Simulation summary

According to PBEsol, tetragonal LaCoSn5 in P4/mmm, #123 has an atomic volume of 23 Å³ per atom.
According to HSE06+D3(BJ), trigonal Sn2NbS3Se3 in P3m1, #156 (at 2 GPa) has an atomic volume of 21 Å³ per atom.
According to MACE-MPA-0 (machine-learned potential), MoSi2-type Au2Al in I4/mmm, #139 ((001) in-plane biaxial strain of +1%) has an atomic volume of 17 Å³ per atom.
At the HISS level, rhombohedral ordered Cd0.75Zn0.25S0.75Te0.25 in R3m, #160 shows an atomic volume of 26 Å³ per atom.
According to r2SCAN, orthorhombic TiNb5 in Cmmm, #65 (at 7.5 GPa) has an atomic volume of 17 Å³ per atom.
At the MS-B86bl level, orthorhombic Sr2IrPtN2 in Pmmm, #47 shows an atomic volume of 19 Å³ per atom.
At the HSE06 level, cubic barium (Ba) in Im-3m, #229 ((001) in-plane biaxial strain of -1.5%) shows an atomic volume of 66 Å³ per atom. In the lab, unstrained Ba (Im-3m) shows a volume of 62.50 Å³/atom (5 K, diffraction).
At the r2SCAN level, orthorhombic PtIrNi2Al4 in Pmm2, #25 shows an atomic volume of 13 Å³ per atom.
According to HSE06, tetragonal CaAg2InS4 in I-42m, #121 has an atomic volume of 22 Å³ per atom.
According to PBEsol, orthorhombic CdSb2 in Pna2_1, #33 has an atomic volume of 35 Å³ per atom.
At the r2SCAN+rVV10 level, Pb3HgTe4 in Pm shows an atomic volume of 39 Å³ per atom.
At the HSE06 level, tetragonal V8Rh in I4/mmm, #139 ([001] axis strained uniaxially by -1.2%) shows an atomic volume of 13 Å³ per atom.